{"compound": "HfZrTi2O8", "space_group": "No. 3", "system": "Ta_{Ti} center (site 2 of 2), 1 in every 4 substituted", "method": "PBEsol", "theoretical max. energy gap near EF [eV]": 3.001, "theoretical ε(lowest unoccupied) − ε(highest occupied) [eV]": 0.000}
{"compound": "InAgTe2(100) surface", "space_group": "No. 113", "system": "14.7 Å thick film", "method": "r2SCAN+D3(BJ)", "IP [eV]": 5.35}
{"compound": "CaMgSi(11-20) surface", "space_group": "No. 187", "system": "4.6 Å thick film", "method": "PBEsol", "γ_surf [J m-2]": 0.84}
{"compound": "Cd2STe", "space_group": "P3m1", "method": "PBEsol", "ΔEf [eV atom⁻¹]": -0.46}
{"compound": "Hf2ZrTi2N5", "space_group": "No. 12", "method": "r²SCAN", "mean separation ⟨d⟩ between hafnium and its 6 closest neighbors [Å]": 2.221}
{"compound": "Zn2GeSiN4", "space_group": "No. 7", "method": "LDA", "directionally averaged hole effective mass (harmonic mean) [m_e]": 0.680}
{"compound": "Hf2ZrS4Se2", "space_group": "No. 12", "system": "nanosheet, thickness of 2 layers", "method": "vdW-DF-cx", "theoretical smallest direct gap [eV]": 0.899}
{"compound": "Al3As2Sb(11-20) surface", "space_group": "No. 156", "system": "4.1 Å thick film", "method": "r2SCAN+rVV10", "E_vac − E_CBM [eV]": 3.64}
{"compound": "NiPd", "system": "(110) film, about 8 Å thick ({100} on the underlying cubic axes), with Au for the outermost Ni", "method": "r²SCAN", "density of states within about 0.2 eV of the Fermi energy [states/eV per atom]": 0.944, "spin polarization around the Fermi energy [%]": -64.28, "largest local spin magnetic moment μ_spin [Bohr magnetons]": 1.053}
{"compound": "HfGeO4(001) surface", "space_group": "No. 88", "system": "10.4 Å thick film", "method": "HSE06@PBE", "theoretical band gap [eV]": 5.65}
{"compound": "Zn4SeS3", "space_group": "No. 8", "method": "HSE06+D3(BJ)", "theoretical band gap [eV]": 2.62}
{"compound": "Sn2SiGeO8", "space_group": "P1", "method": "SevenNet-0 (machine-learned potential)", "volume [Å³/atom]": 18.8}
{"compound": "Mo2Re(100) surface", "space_group": "No. 69", "system": "7.8 Å thick film", "method": "PBEsol", "work function Φ [eV]": 4.15}
{"compound": "rock-salt SiC(001) surface", "space_group": "No. 225", "system": "8.1 Å thick film", "method": "PW91", "density of states within about 0.2 eV of the Fermi energy [states/eV per atom]": 0.302}
{"compound": "TiSiC2", "space_group": "No. 160", "system": "Si_{C}× center (next to 1 Si and 3 Ti), biaxially strained by -1% in the (0001) plane (ordered-cell indices), supercell of 64 atoms", "method": "RPBE", "theoretical max. energy gap near EF [eV]": 0.849, "theoretical ε(lowest unoccupied) − ε(highest occupied) [eV]": 0.849}
{"compound": "AuCuSn2(10-10) surface", "space_group": "No. 164", "system": "14.9 Å thick film", "method": "PBEsol", "work function Φ [eV]": 4.22}
{"compound": "Al3P2As", "space_group": "No. 8", "method": "GFN1-xTB (tight binding)", "G_Hill [GPa]": 34.96, "Hill Young's modulus EH [GPa]": 89.79, "highest phonon frequency at q = 0 for the cell used in the calculation [cm⁻¹]": 401.2}
{"compound": "MgZn5O6", "space_group": "No. 157", "method": "MACE-MPA-0 (machine-learned potential)", "G_Hill [GPa]": 40.60, "Hill Young's modulus EH [GPa]": 110.2, "elastic stiffness c11 [GPa]": 189.1, "elastic stiffness c12 [GPa]": 109.3, "elastic stiffness c13 [GPa]": 92.89, "elastic stiffness c33 [GPa]": 194.9}
{"compound": "rhombohedral In2O3(0001) surface", "system": "7.3 Å thick film", "lab value": "In2O3 (Ia-3): ionisation energy 8.15 eV", "method": "LDA", "IP [eV]": 7.35}
{"compound": "Bi2Nb2TeSe7", "space_group": "No. 6", "method": "PBE+D3(BJ)", "volume [Å³/atom]": 26.2}
{"compound": "In4SbAs3", "space_group": "No. 215", "method": "r²SCAN", "volume [Å³/atom]": 30.2}
{"compound": "TiNbMo2(010) surface", "space_group": "No. 44", "system": "4.4 Å thick film", "method": "r2SCAN+rVV10", "work function Φ [eV]": 4.47}
{"compound": "zinc-blende AlAs", "system": "Sb_{As} center, 1 in every 27 substituted", "lab value": "undoped AlAs (F-43m): band gap 2.16 eV", "method": "r2SCAN+rVV10", "theoretical max. energy gap near EF [eV]": 1.723, "theoretical ε(lowest unoccupied) − ε(highest occupied) [eV]": 1.723}
{"compound": "MgCdHgTe3", "space_group": "No. 44", "method": "PBEsol", "remark": "without LO-TO splitting", "highest Γ-point phonon frequency [cm⁻¹]": 257}
{"compound": "HfZrN2", "space_group": "C2/m", "method": "PBEsol", "ΔEf [eV atom⁻¹]": -1.98}
{"compound": "LiNbO3", "space_group": "C2/c", "lab value": "LiNbO3 (rhombohedral, R3c): formation enthalpy -1342 kJ/mol (powder, 298 K, oxide melt solution calorimetry with thermochemical cycle)", "method": "WC", "remark": "doubtful: it includes the strain energy of another functional's geometry", "ΔEf [eV atom⁻¹]": -2.65}
{"compound": "Zr", "system": "thin (0001)-oriented layer, ~13 Å thick", "method": "PBEsol", "density of states within about 0.2 eV of the Fermi energy [states/eV per atom]": 1.252}
{"compound": "In4Se3S", "space_group": "No. 8", "system": "nanosheet, thickness 1 layer", "method": "r2SCAN+D3(BJ)", "mean nearest-neighbour distance [Å]": 2.600, "out-of-plane distance between the outermost atoms [Å]": 5.378, "a-axis length [Å]": 3.978, "length of lattice vector b [Å]": 6.884}
{"compound": "Co3Al4", "space_group": "No. 12", "method": "MEAM (force field)", "remark": "doubtful: it relaxed to a cell whose proportions differ from the given one's by over 8%", "volume [Å³/atom]": 13.9}
{"compound": "W4Re(100) surface", "space_group": "No. 12", "system": "6.5 Å thick film", "method": "PBE", "mean nearest-neighbour distance [Å]": 2.617, "extent of the slab's atomic coordinates along the surface normal [Å]": 4.878, "closest atom–atom distance [Å]": 2.567}
{"compound": "GaAlPSb", "system": "thin (11-20)-oriented layer, ca. 8 Å thick, in the ordered crystal's own setting", "method": "HSE06@PBE", "E_vac − E_CBM [eV]": 3.63}
{"compound": "wurtzite CdSe(11-20) surface", "space_group": "No. 186", "system": "8.6 Å thick film", "method": "PBEsol+D3(BJ)", "remark": "doubtful: it includes the strain energy of another functional's geometry", "γ_surf [J m-2]": 0.56}